Simulation summary

compound; symmetry; case; method; remark; result; experiment
chlorargyrite (AgCl); -; -2% biaxial strain in the (111) plane; PBE; -; "lowest optical phonon at the zone centre (negative if imaginary) 91.79 cm⁻¹; mean electronic relative permittivity 4.991; long-wavelength refractive index (mean over directions) 2.234; birefringence (extraordinary less ordinary index) 0.036"; unstrained AgCl (Fm-3m): electronic permittivity 3.97 (low temperature), refractive index 2 (infrared)
Ni6GeSi5; Pmm2, orthorhombic; -; AM05; -; density of states within about 0.4 eV of the Fermi level 0.284 states/eV per atom; -
Sb3Se2S; P-3m1, trigonal; -; PET-MAD-S 1.6 (machine-learned potential); -; energy of formation 0.06 eV/atom; -
In6CrO12; R-3; -; PBEsol; -; energy of formation -1.59 eV/atom; -
TiV2NbO8; Cmmm, orthorhombic; +2.4% biaxial strain in the (100) plane, other dimensions held; r2SCAN; doubtful; energy relative to the unstrained cell 22.50 meV/atom; -
ceria (CeO2); -; +4.5% shear strain between [110] and [001]; PBE; without LO-TO splitting; top optical phonon 419 cm-1; unstrained CeO2 (fluorite, Fm-3m): highest zone-centre phonon 465 cm⁻¹
Mg4CdO5; Immm, orthorhombic; -; LDA; -; volume 9.9 Å³/atom; -
IrIn; Pm-3m, cubic; +1% biaxial strain in the (001) plane; PBE; -; volume 17.2 Å³/atom; -